Simulation summary

According to r2SCAN+rVV10, SnAu2MgS4 in I-42m, #121 has a net moment of 0.00 μB/atom. According to DFT (PBE), LaK2O2 in P-3m1, #164 has a volume of 25.6 Å³/atom. According to r2SCAN meta-GGA, BeBiO2F in P4mm, #99 has a net moment of 0.00 μB/atom. At the rev-vdW-DF2 level, BaHCl in P4/nmm, #129 shows an energy of formation of -1.76 eV/atom. According to r2SCAN meta-GGA, Li2AuGa in F-43m has a ratio of the second-greatest to the greatest of the three principal plasma energies of 1. At the r2SCAN meta-GGA level, tetragonal ZrOS in P4/nmm, #129 shows a net moment of 0.00 μB/atom. At the r2SCAN+rVV10 level, HgAg2CaCl6 in R-3, #148 shows a volume of 24.9 Å³/atom. According to PBEsol with the coupling to phonons, CuBa2Si2P in P3m1, #156 has a Sommerfeld coefficient γ of 6.81 mJ/(mol K²). At the r2SCAN meta-GGA level, Cu3NiYLu5 in P4mm, #99 shows a volume of 21.1 Å³/atom. At the r2SCAN, averaged at 300 K level, Pb2WO5 in C2/m shows a mean hole mass of 2.21 mₑ. At the r2SCAN+rVV10 level, Bi2PbS4 in Imma, #74 shows a mean electron mass of 0.15 m_e. When LaCu2In (Fm-3m) is measured, the volume is 20.14 Å³/atom (diffraction). At the r2SCAN meta-GGA level, LaCu2In in Fm-3m shows a volume of 20.1 Å³/atom. According to HSE06 hybrid DFT, KBH4 in R3m, #160 has a calculated band gap of 7.45 eV. According to r2SCAN meta-GGA, Rb4ZnO3 in P63/mmc has a volume of 27.1 Å³/atom. According to DFT (PBEsol), BiYBa2O6 in R-3, #148 has a density of 7.11 g/cm³. According to r2SCAN meta-GGA, YFe2Al10 in Cmcm has a largest atomic moment of 0.85 μB, a magnetisation of 0.00 T, a size of the spin polarisation at Fermi level of 0.0 % and a lead of parallel spins over the best other order of -6 meV per magnetic atom. At the DFT (PBEsol) level, AlCu in Pm-3m, #221 shows a net moment of 0.00 μB/atom. At the r2SCAN meta-GGA level, ZnNaP in P6_3/mmc, #194 shows an electronic permittivity of 7.94. At the r2SCAN meta-GGA level, NiCaSi in Pnma, #62 shows a density of 4.14 g/cm³, an energy above competing phases of 84 meV/atom, a cohesive energy of 4.31 eV/atom and a states at Fermi level of 0.58 per eV per atom. As measured, ZnBaSbF (P4/nmm) has a volume of 24.08 Å³/atom (293 K, diffraction). At the HSE06 hybrid DFT level, ZnBaSbF in P4/nmm, #129 shows a volume of 24.4 Å³/atom. According to r2SCAN meta-GGA, YNaS2 in R-3m, #166 has a net moment of 0.00 μB/atom. At the r2SCAN+rVV10 level, AuCaCl3 in P2/m, #10 shows a density of 3.99 g/cm³, an energy above competing phases of 119 meV/atom and a cohesive energy of 3.68 eV/atom. At the r2SCAN, for one domain at 0 K level, NaIO3 in R3c, #161 shows a size of the longitudinal piezoelectric coefficient d along c of 24.3 pC/N. According to r2SCAN meta-GGA, Ru2YbGe2 in I4/mmm, #139 has a calculated band gap of 0.00 eV. At the r2SCAN meta-GGA level, Rh2ThB2C in I4/mmm, #139 shows a phonon-limited resistivity at 300 K of 13.3 μΩ cm. At the r2SCAN meta-GGA level, LiNbO3-type TiZnO3 shows an electronic permittivity by r2SCAN of 5.53. According to r2SCAN meta-GGA, SnFeSe2 in Pmmn, #59 has a mean electron mass of 3.57 m_e. At the r2SCAN meta-GGA level, ZnBaO2 in P3_121, #152 shows a bulk modulus of 93 GPa. According to r2SCAN+rVV10, SrNa2Se2 in P-3m1, #164 (remark: with a line 85% as strong at 138 cm⁻¹) has a frequency of the strongest Raman line of 93 cm⁻¹. When AgNO3 (Pbca) is measured, the formation enthalpy is -124.39 kJ/mol, or -0.25784 eV/atom (298.15 K). At the r2SCAN+rVV10 level, AgNO3 in Pbca, #61 shows an energy of formation of -0.33 eV/atom. According to r2SCAN, for the best-conducting or the mean polarisation, Zr2Ba2O5 in P4/mmm, #123 (remark: above a zero of ε1 at 0.65 eV that is too damped to count) has an energy of the lowest plasmon for the best-conducting or the mean polarisation of 2.66 eV. According to HSE06+D3, BaSb2F12 in P-1, #2 has a calculated band gap of 7.57 eV.